Simulation summary

Calculations on AgSe2Y (P-42_1m, tetragonal) with WC yield a hole mass (harmonic mean over directions) of 0.527 m_e.
Calculations on N2SiZn (I-42d, tetragonal) with PBEsol on HSE06 bands+SOC yield an electron mobility at 300 K (mean over directions) of 393.2 cm²/(V s), an electron mobility at 300 K (in the basal plane) of 441.6 cm²/(V s), an electron mobility at 300 K (along c) of 296.6 cm²/(V s), a hole mobility at 300 K (mean over directions) of 44.86 cm²/(V s), a hole mobility at 300 K (in the basal plane) of 46.01 cm²/(V s) and a hole mobility at 300 K (along c) of 42.56 cm²/(V s).
Calculations on Rb5AuI4 (I4/mmm) (+0.5% biaxial strain in the (001) plane) with AM05 yield an energy relative to the unstrained cell of 0.143 meV/atom and a mean in-plane stress, positive in tension of 0.108 GPa.
With r²SCAN+rVV10, we obtain for ordered SnSe1.75S0.25 (Cm, monoclinic) a mean distance from the Sn site to its 6 nearest neighbours of 2.696 Å.
Calculations on As3CsHg2Mg2 (Pmmm, orthorhombic) with PET-OMAD-S+D3(BJ) (machine-learned potential) yield a shear modulus (Hill average) of 21.91 GPa, a Young's modulus (Hill average) of 54.96 GPa, a Poisson's ratio (Hill average) of 0.254, a longitudinal speed of sound in a polycrystal of 3.117 km/s, a transverse speed of sound in a polycrystal of 1.789 km/s and an elastic Debye temperature of 203.8 K.
With revPBE0, we obtain for Mg3S2Se4Zn3 (Cm, monoclinic) (+2% uniaxial strain along [010]) a computed smallest direct gap of 3.749 eV.
Calculations on Ge2PbSi2 (R3m, rhombohedral) with DFT-r2SCAN yield a density of states within about 0.2 eV of the Fermi level of 0.051 states/eV per atom.
Calculations on ordered Mg0.4Zn0.6Te (I-4m2, tetragonal) (+0.75% uniaxial strain along [110]) with DFT-r2SCAN yield an energy relative to the unstrained cell of 0.181 meV/atom and a uniaxial stress, positive in tension of 0.254 GPa.
With DFT (LDA), we obtain for TiMo (I4/mmm) (on the lattice of TiNb) a density of states within about 0.2 eV of the Fermi level of 1.499 states/eV per atom.
Calculations on IrNaTe2 (P-3m1, trigonal) with DFT-HSE06 yield a computed band gap of 1.18 eV.
Calculations on alpha-O4SnW (+2.25% biaxial strain in the (100) plane) with r²SCAN+SOC yield an energy relative to the unstrained cell of 7.900 meV/atom and a mean in-plane stress, positive in tension of 3.928 GPa.
Calculations on NiZr3 (P4/mmm, tetragonal) with DFT-PBEsol yield a computed band gap of 0.00 eV.
With DFT-HSE06, we obtain for Al4As5In4P3 (Cm, monoclinic) a computed band gap of 1.68 eV.
Calculations on Fe3V (Pm-3m, cubic) (+1% uniaxial strain along [111]) with CHGNet 0.3.0 (machine-learned potential) yield a lowest optical phonon at the zone centre (negative if imaginary) of 139.1 cm⁻¹.
Calculations on Sc2InTe (R3m) (on the lattice of Sc2InSe) with mBEEF (remark: doubtful) yield a mean Fermi velocity of 3.060 10⁵ m/s.
With DFT-r2SCAN, we obtain for Cr3Ge (Pm-3n, cubic) (-3% biaxial strain in the (001) plane) (remark: without LO-TO splitting) a highest zone-center phonon frequency of 375 cm-1.
Calculations on Au2BaMg (R-3m, rhombohedral) with DFT-HSE06 (remark: without LO-TO splitting) yield a highest zone-center phonon frequency of 241 cm-1.
Calculations on ordered MnS0.25Te0.75 (R3m, rhombohedral) (on the lattice of Zn4STe3) with PBEsol+DMFT yield a largest lasting moment of a d shell in the paramagnet of 4.778 μB and a largest instantaneous moment of a d shell of 4.801 μB.
Calculations on MoSiW (Pmmn, orthorhombic) with PET-MAD-S 1.6 (machine-learned potential) yield a bulk modulus of 230 GPa.
With HISS, we obtain for InPTeZn (R3m, rhombohedral) a computed band gap of 1.69 eV.
With rVV10, we obtain for Te2Zr (R-3m, rhombohedral) (-1.2% uniaxial strain along [11-20]) a volume of 32.2 Å³/atom.
Calculations on Cd5Mg2Se7 (R3m, rhombohedral) with r²SCAN+SOC (remark: doubtful: it includes the strain energy of another functional's geometry) yield a formation energy of -0.96 eV/atom.
Calculations on MoNSiW (Pmm2, orthorhombic) with r²SCAN+D3(BJ)-ATM yield a density of states within about 0.2 eV of the Fermi level of 0.375 states/eV per atom, a mean Fermi velocity of 3.984 10⁵ m/s, a Drude plasma energy (mean over directions) of 4.065 eV and a resistivity times mean free path, ρλ (mean over directions) of 15.49 10⁻¹⁶ Ω m².
Calculations on AgBi3O6 (P2/m) with DFT-HSE06 yield a mean distance from the Ag site to its 4 nearest neighbours of 1.983 Å.
With LC-ωPBE, we obtain for Ca2GeTe2F2 (P-4m2) a computed band gap of 5.27 eV.
Calculations on InV2 (I4/mmm, tetragonal) with DFT-HSE06 (remark: without LO-TO splitting) yield a highest zone-center phonon frequency of 323 cm-1.
Calculations on FeInLa3 (P4mm, tetragonal) with DFT-r2SCAN (remark: doubtful) yield a mean distance to the nearest neighbour of 2.708 Å.
Calculations on Ge (Cmmm, orthorhombic) with DFT-r2SCAN yield a volume of 18.7 Å³/atom. Experiment gives Ge (Fd-3m) a volume of 22.64 Å³/atom (298 K, diffraction).
Calculations on GeTe (Cmc2_1, orthorhombic) (on the lattice of SiTe) with vdW-DF-C09 yield a density of states within about 0.2 eV of the Fermi level of 0.220 states/eV per atom and a mean Fermi velocity of 3.195 10⁵ m/s.
With PET-OMat-S (machine-learned potential), we obtain for FeMnRu4Ta2 (I4/mmm, tetragonal) a volume of 14.7 Å³/atom.
Calculations on AuS2Sb (Pnma, orthorhombic) with optB88-vdW yield a volume of 24.4 Å³/atom.
With DFT-r2SCAN, we obtain for hexagonal SZn (-1.5% uniaxial strain along [1-100]) an energy relative to the unstrained cell of 1.281 meV/atom and a uniaxial stress, positive in tension of -1.395 GPa.